Calculated properties

Rb2MgGeTe4 (space group I-42m, no. 121) by DFT-r2SCAN => theoretical lowest direct band-gap energy E_dir 1.254 eV
Ca2Hf3O8 (space group C2/m, no. 12), +2.25% shear deformation between [100] and [010] by DFT-PBEsol => theoretical lowest direct band-gap energy E_dir 4.254 eV
c-boron arsenide by DSH => theoretical lowest direct band-gap energy E_dir 4.205 eV [measured: smallest direct gap 4.12 eV (zinc blende, 300 K, spectroscopic ellipsometry)]
PbAg2SiS3Se (space group P1, no. 1) by HISS => theoretical lowest direct band-gap energy E_dir 2.822 eV, direction-averaged hole mass mh (harmonic mean) 0.602 m0, GH 12.58 GPa, polycrystalline Young's modulus (Hill) 33.85 GPa, VRH Poisson's ratio 0.346, speed of sound (longitudinal, polycrystalline) 3.110 km s⁻¹
MgAu2GeS2Se2 (space group C2, no. 5) by HSE12 => theoretical lowest direct band-gap energy E_dir 2.329 eV
LaYW2N6 (space group Amm2) by r²SCAN+rVV10 => theoretical lowest direct band-gap energy E_dir 1.675 eV
CuAlSnSe4 (space group I-4, no. 82) by LAK => theoretical lowest direct band-gap energy E_dir 1.156 eV
Ba2SH2 (space group P-3m1, no. 164), at p = 8 GPa by HISS => theoretical lowest direct band-gap energy E_dir 3.395 eV
Ba2CaO3 (space group C2/c, no. 15) by DFT-HSE06 => theoretical lowest direct band-gap energy E_dir 4.541 eV
BeHg4Se5 (space group I-4, no. 82), (001) plane strained biaxially by +1% by DFT-HSE06 => theoretical lowest direct band-gap energy E_dir 0.559 eV, strain energy per atom 0.934 meV per atom, average of the two in-plane principal stresses (tension taken as positive) 0.565 GPa
Cu2ZnGeS3Te (space group Cm), +3% shear strain between [001] and [010] by DFT-HSE06 => theoretical lowest direct band-gap energy E_dir 1.209 eV, strain energy per atom 2.146 meV per atom, shear stress component 1.103 GPa
Cd2Sc3InO8 (space group R-3m), -2.4% biaxial strain in the (0001) plane by DFT-HSE06 => theoretical lowest direct band-gap energy E_dir 4.146 eV
rock salt calcium oxide, [110] axis strained uniaxially by +1.5% by DFT-r2SCAN => theoretical lowest direct band-gap energy E_dir 4.516 eV [measured: unstrained CaO (NaCl type, Fm-3m): smallest direct gap 6.88 eV (single crystal, 2 K, direct gap at X point)]
AlGa2P2Sb (space group Cm), +2% biaxial strain in the (100) plane, other dimensions held by DFT-HSE06 => theoretical lowest direct band-gap energy E_dir 1.589 eV
barium zincate (BaZnO2) (space group Cmcm, no. 63), under biaxial strain of -1.5% in the (001) plane, other dimensions fixed by DFT-PBEsol => theoretical lowest direct band-gap energy E_dir 2.441 eV
HfPtO4 (space group I41md), on the lattice of GePtO4 by HSEsol => theoretical lowest direct band-gap energy E_dir 3.427 eV
silica (SiO2) (space group C2221, no. 20) by GW (G₀W₀@PBEsol) => theoretical lowest direct band-gap energy E_dir 8.712 eV [measured: SiO2 (P42/mnm): optical gap 8.75 eV (single crystal, 290 K, optical absorption threshold)]
CaGeAs2O8 (space group C2/m) by QSGW => theoretical lowest direct band-gap energy E_dir 7.101 eV
GaAl2P2As (space group P3m1, no. 156), [11-20] axis strained uniaxially by +2% by rSCAN => theoretical lowest direct band-gap energy E_dir 1.856 eV
β-sodium disulfide, (0001) plane strained biaxially by +2% by GW (G₀W₀@PBE) => theoretical lowest direct band-gap energy E_dir 3.049 eV
KRb3AuICl2 (space group Pm, no. 6) by vdW-DF-cx => theoretical lowest direct band-gap energy E_dir 3.526 eV
Cu2Al2SeSTe2 (space group C2, no. 5) by optB88-vdW => theoretical lowest direct band-gap energy E_dir 0.715 eV
InAl2AsSb2 (space group P3m1, no. 156), in the InGa2AsSb2 lattice by GW (G₀W₀@r²SCAN) => theoretical lowest direct band-gap energy E_dir 0.646 eV
BaSr3Te4 (space group P4/mmm, no. 123) by DFT-PBEsol => theoretical lowest direct band-gap energy E_dir 1.475 eV
CsScO2 (space group P63/mmc, no. 194), in the CsLuO2 lattice by RS-DDH => theoretical lowest direct band-gap energy E_dir 4.751 eV
CaMoO4 (space group Cmcm) by DFT-PBEsol => theoretical lowest direct band-gap energy E_dir 3.757 eV [measured: CaMoO4 (tetragonal scheelite, I41/a): band gap 4.5 eV (single crystal, optical absorption)]
GaAl2As2Sb (space group I-4m2, no. 119), [100] axis strained uniaxially by +2.25% by DD-r²SCANH => theoretical lowest direct band-gap energy E_dir 1.607 eV
GaAl4P2As3 (space group I-4m2), +1.5% uniaxial strain along [110], other dimensions held by rev-vdW-DF2 => theoretical lowest direct band-gap energy E_dir 1.438 eV
RbKMg2Sb2 (space group P4mm, no. 99) by DFT-HSE06 => theoretical lowest direct band-gap energy E_dir 1.787 eV
CdGa2Se4 (space group P-42m), on the lattice of MgGa2Se4 by WC => theoretical lowest direct band-gap energy E_dir 1.121 eV [measured: unstrained CdGa2Se4 (I-4): smallest direct gap 2.43 eV (direct, optical absorption)]
InGaSSe (space group R3m, no. 160), under biaxial strain of -3% in the (0001) plane, other dimensions fixed by rev-vdW-DF2 => theoretical lowest direct band-gap energy E_dir 0.856 eV
Al2S2ClBr (space group Cm, no. 8), (010) plane strained biaxially by +2.4% by r²SCAN+rVV10 => theoretical lowest direct band-gap energy E_dir 3.846 eV